Q: What does r2SCAN+rVV10 give for triclinic VTeSe4 (P-1)?
A: The density of states within about 0.4 eV of the Fermi level is 0.378 states/eV per atom.

Q: What does DD-RSH-CAM give for W replacing vanadium in monoclinic Ca3V2O8 (calcium orthovanadate) (C2/m) (1 in every 8 substituted) (remark: doubtful)?
A: The calculated widest gap near the Fermi level is 5.030 eV.
In experiments on undoped Ca3V2O8 (R3c), the optical gap is 3.55 eV (powder, UV-vis diffuse reflectance onset).

Task: estimate the r2SCAN+D3(BJ)-ATM result for the (110) surface plane of tetragonal YScN2 (I41/amd) (slab thickness = 13.3 Å).
Answer: surface energy 2.54 J/m2

Task: estimate the N12 result for the (100) surface plane of orthorhombic GaB2P3 (Imm2) (slab thickness = 8.4 Å).
Answer: electron affinity 4.49 eV

Q: What does GAM give for the (010) surface plane of monoclinic InGa3AlSb5 (Cm) (slab thickness = 4.4 Å)?
A: The electron affinity is 3.67 eV.

Q: What does PBEsol give for neutral antisite Hf on the Sc sublattice in hexagonal Sc2HfB6 (P6/mmm) (27-atom supercell, elemental reference states)?
A: The formation energy is -0.63 eV.

Task: estimate the HSE06 result for Ir replacing Pt (next to 8 Pt and 4 V) in tetragonal V2Pt3 (I4/mmm) (1 in every 15 substituted).
Answer: density of states within about 0.4 eV of the Fermi level 0.492 states/eV per atom

Task: estimate the HSE06 result for Si substituting for Sb (next to 4 Sb and 6 Zr) in Zr3Sb4 (I4/mmm) (5% Si).
Answer: density of states within about 0.4 eV of the Fermi level 0.396 states/eV per atom

Task: estimate the HSE06 result for tetragonal Nb5W3 (P4/mmm) (remark: doubtful: it includes the strain energy of another functional's geometry).
Answer: formation energy -0.03 eV/atom

Task: estimate the r2SCAN+SOC result for the (101) surface plane of tetragonal MgZrN2 (I41/amd) (slab thickness = 8.0 Å).
Answer: ionization potential 4.48 eV

Q: What does GAM give for the (110) surface plane of orthorhombic Cd2ZnSe3 (Cmc21) (slab thickness = 8.2 Å)?
A: The ionization potential is 5.75 eV.

Task: estimate the PET-MAD-S 1.6 (machine-learned potential) result for orthorhombic LaPd3Sn (Imma).
Answer: shear modulus (Hill average) 28.19 GPa, Young's modulus (Hill average) 76.12 GPa, highest zone-centre vibration of the computed cell 220.2 cm⁻¹, Poisson's ratio (Hill average) 0.350, longitudinal speed of sound in a polycrystal 3.635 km/s and transverse speed of sound in a polycrystal 1.745 km/s

Task: estimate the HISS+SOC result for the (001) surface plane of monoclinic In2HfCl2Br4 (C2/m) (slab thickness = 11.9 Å).
Answer: calculated band gap 4.08 eV

Q: What does PBEsol+DMFT give for tetragonal TiNi5Cu2 (I4/mmm)?
A: The largest lasting moment of a d shell in the paramagnet is 0.099 μB and the largest instantaneous moment of a d shell is 1.611 μB.

Q: What does GLLB-SC give for triclinic ZnPS3 (P-1) (remark: doubtful)?
A: The hole mass (harmonic mean over directions) is 0.726 m_e.

Task: estimate the PBEsol result for Ca replacing Hf (13-fold site) in tetragonal Hf5Te4 (I4/m) (1 in every 15 substituted).
Answer: density of states within about 0.4 eV of the Fermi level 0.601 states/eV per atom

Q: What does optB88-vdW give for orthorhombic Sc3Hf2ZrIr6 (Cmmm)?
A: The density of states within about 0.4 eV of the Fermi level is 0.596 states/eV per atom.

Task: estimate the rev-vdW-DF2 result for the (100) surface plane of orthorhombic Sr2HfS4 (Pbam) (slab thickness = 14.6 Å).
Answer: ionization potential 5.40 eV

Task: estimate the MGGAC result for the (10-10) surface plane of hexagonal ThNiAl (P-62m) (slab thickness = 6.0 Å).
Answer: density of states within about 0.2 eV of the Fermi level 0.741 states/eV per atom

Task: estimate the rVV10 result for monoclinic InS2 (C2/m).
Answer: lattice constant a 7.104 Å, lattice constant b 3.821 Å, lattice constant c 10.46 Å, density 4.213 g/cm³, mean distance to the nearest neighbour 2.406 Å and mean distance from S to its nearest neighbour 2.327 Å

Task: estimate the r2SCAN result for the (010) surface plane of alpha-lithium azide (slab thickness = 11.5 Å).
Answer: surface energy 0.25 J/m2

Task: estimate the SevenNet-l3i5 (machine-learned potential) result for Au replacing Nb in hexagonal niobium diboride (1 in every 8 substituted).
Answer: substitution energy 5.93 eV

Task: estimate the r2SCAN+rVV10 result for Cr replacing Nb in orthorhombic NbPt2 (Immm) (1 in every 9 substituted) (remark: doubtful: it includes the strain energy of another functional's geometry).
Answer: substitution energy 1.44 eV

Q: What does PBEsol give for the (110) surface plane of tetragonal MnFePtNi3 (P4mm) (slab thickness = 3.7 Å)?
A: The work function is 4.91 eV.

Task: estimate the HSE06 result for monoclinic Na2AcBiSe4 (P2/m).
Answer: calculated widest gap near the Fermi level 2.047 eV and calculated gap between filled and empty levels 2.047 eV

Q: What does r2SCAN+rVV10 give for Co substituting for Ga (6-fold site) in a sheet of Ga2S3 (1 in 16) (remark: doubtful)?
A: The electron affinity is 4.97 eV.

Task: estimate the LDA result for the (100) surface plane of tetragonal AgHg2AlS4 (I-42m) (slab thickness = 11.5 Å).
Answer: electron affinity 5.22 eV

Task: estimate the MS-PBEl result for trigonal CsScCdCl6 (P312).
Answer: calculated band gap 4.22 eV

Task: estimate the rMS-RPBEl result for the (001) surface plane of monoclinic RbAgS3 (C2/c) (slab thickness = 14.0 Å).
Answer: electron affinity 2.44 eV

Task: estimate the PET-OMat-S (machine-learned potential) result for the (100) surface plane of orthorhombic CoNi3Cu2 (Pmn21) (slab thickness = 4.9 Å).
Answer: surface energy 2.17 J/m2

Task: estimate the r2SCAN result for neutral antisite Au on the Cu sublattice in cubic LaAuCu4 (F-43m) (supercell of 24 atoms).
Answer: mean outward shift of the defect site's first shell of neighbours 0.067 Å and largest shift of a host atom 0.100 Å

Q: What does rVV10 give for a freestanding sheet of rhombohedral CrS2 (chromium disulfide) (R3m) (2 ML)?
A: The electron affinity is 5.19 eV.